First-principles data

[DFT-r2SCAN] Nd5Mg [R32]: ρ(300 K) = 188.5 μΩ cm
[an optimally tuned hybrid (PBE-based)] SrZnB2O5 [C2]: short-range HFX fraction α_SR (tuned) = 34.4 %, mean-square spread of the Wannier orbital chosen for optimal tuning = 1.15 Å²
[DFT-HSE06] BiSiTe3 [P-31m]: calculated direct gap E_g^dir = 1.26 eV; vs experimental value: BiSiTe3 (R-3): band gap 0.25 eV (infrared absorption edge)
[r2SCAN+rVV10] RbCdGeAs2 [P-1]: density = 5.12 g/cc, signed distance to the hull of all other phases (positive above) = -31 meV/atom, crystal binding energy relative to isolated atoms = 2.87 eV/atom